Simulation summary

| crystal | symmetry | system | theory | remark | result | experiment |
|---|---|---|---|---|---|---|
| cubic Au₇Co | Fm3̄m | - | DFT-PBEsol | not the ground state; without LO-TO splitting | highest phonon wavenumber at q = 0 (without LO–TO splitting) 170 1/cm | - |
| monoclinic Rb₆H₄ClF | C2/m | lattice parameters set to K₆H₄ClF values | r2SCAN+D3(BJ) | - | me* 0.61 m0 | - |
| monoclinic TiLi₂Sr₂Se₅ | C2/m | - | SevenNet-l3i5 (machine-learned potential) | - | wavenumber of the lowest-lying optical phonon at the Brillouin zone centre (negative if imaginary) -98.48 1/cm | - |
| chalcopyrite copper indium sulfide | I4̄2d | - | DFT-PBEsol | doubtful: the gap is so narrow that the bands may be crossed or inverted | calculated bandgap 0.02 eV | band gap 1.5 eV (optical absorption and thermoreflectance) |
| tetragonal PdIrFe₄Ge₂ | P4̄m2 | - | DFT-PBEsol | - | density of electronic states g(E) within roughly 0.2 eV on either side of the Fermi level 0.622 states/eV per atom; spin polarization P close to the Fermi level -45.99 %; largest on-site spin moment 2.705 Bohr magnetons | - |
| monoclinic Bi₄SrBaO₁₂ | C2/m | +1.6% (001) biaxial strain | DFT-PBEsol | - | energy difference ΔE with respect to the unstrained lattice 2.130 meV atom⁻¹; mean in-plane stress (negative in compression) 1.423 GPa | - |
| wurtzite indium antimonide | - | +3.38% [112̄0]/[0001] shear strain | DFT-PBEsol | - | energy difference ΔE with respect to the unstrained lattice 1.949 meV atom⁻¹; stress in shear 0.538 GPa | - |
| A15 Nb3Si | Pm-3n | +1.2% biaxial strain in the (111) plane | DFT (LDA) | - | density of electronic states g(E) within roughly 0.2 eV on either side of the Fermi level 1.298 states/eV per atom; energy difference ΔE with respect to the unstrained lattice 4.156 meV atom⁻¹; mean in-plane stress (negative in compression) 3.404 GPa | - |
| orthorhombic Ti₃TaC₂Ge₂ | Pmm2 | -1.6% [001] uniaxial strain | DFT-r2SCAN | - | energy difference ΔE with respect to the unstrained lattice 3.052 meV atom⁻¹; tension-positive uniaxial stress -4.040 GPa | - |
| orthorhombic In₆Ca₂SiGe | Amm2 | - | DFT-PBEsol | - | ΔEf -0.14 eV per atom | - |
| hexagonal manganese monogermanide (MnGe) | P6/mmm | ↑↓↑↓ spin stacking of (0001) planes | AM05 | - | magnetic moment per atom 0.00 μB per atom | MnGe (cubic B20 (FeSi type), P213): saturation moment per atom 1 μB (ceramic, high-field magnetisation) |
| hexagonal PdCaSb | P6₃/mmc | - | PET-OMat-S (machine-learned potential) | - | bulk modulus B0 51 GPa | - |
| triclinic C₆H₉N₅Pd | P1̄ | at 8 GPa | HSE06+D3(BJ) | - | average volume per atom 7.7 Å³ per atom | C6H9N5Pd (P-1) at ambient pressure: volume 10.02 Å³/atom (150 K, diffraction) |
| rhombohedral Co₃WSi₄ | R3 | - | HISS | - | calculated bandgap 0.00 eV | - |
| rhombohedral ZnMg₄S₄Se | R3m | - | SevenNet-0 (machine-learned potential) | - | wavenumber of the lowest-lying optical phonon at the Brillouin zone centre (negative if imaginary) 45.10 1/cm | - |
| monoclinic GaNiLa₂O₆ | C2/m | ↑↓↑↓ spin stacking of (010) planes | DFT-HSE06 | - | largest on-site spin moment 0.917 Bohr magnetons | - |
| TiPt7 | I4/mmm | - | vdW-DF2 | doubtful: it includes the strain energy of another functional's geometry | ΔEf -0.30 eV per atom | - |
| rhombohedral MoTa₄ | R3̄m | - | DFT-HSE06 | - | ΔEf -0.10 eV per atom | - |
| tetragonal MoTa₂Cd | P4/mmm | - | MS-B86bl | - | calculated bandgap 0.00 eV | - |
| monoclinic Pd₈Fe₃ | C2/m | - | DFT-PBEsol | - | magnetic moment per atom 1.08 μB per atom | - |
| PbGe2Cl6 | C2/m | - | LMBJ | - | mh* (harmonic average over directions) 3.528 m0 | - |
| monoclinic Ni₆Rh₃V₂Ta | C2/m | +4.5% biaxial strain in (100), no Poisson relaxation | DFT-HSE06 | - | density of electronic states g(E) within roughly 0.4 eV on either side of the Fermi level 0.513 states/eV per atom; energy difference ΔE with respect to the unstrained lattice 80.36 meV atom⁻¹; mean in-plane stress (negative in compression) 21.07 GPa | - |
| rhombohedral CdMgZn₂Ca₂Ba | R3m | - | DFT-r2SCAN | - | average volume per atom 30.8 Å³ per atom | - |
| tetragonal CuMnYAs₂ | I4̄m2 | - | SevenNet-0 (machine-learned potential) | not the ground state | elastic stiffness c11 88.25 GPa; elastic stiffness c12 65.19 GPa; elastic stiffness c13 46.58 GPa; elastic stiffness c33 73.38 GPa; elastic stiffness c44 -18.92 GPa | - |